Calculations on Pb2ZrTiO6 [Cm] (-1.5% biaxial strain in the (010) plane) with DFT (r2SCAN) yield an average volume per atom of 13.5 Å3/atom.
With DFT (PBEsol), we obtain for alpha-ZnP$_{2}$ [P4$_{3}$2$_{1}$2, tetragonal] ((001) in-plane biaxial strain of +1%) an average volume per atom of 19.6 Å3/atom. In the lab, unstrained ZnP2 (P41212) shows a volume of 19.99 Å³/atom (diffraction).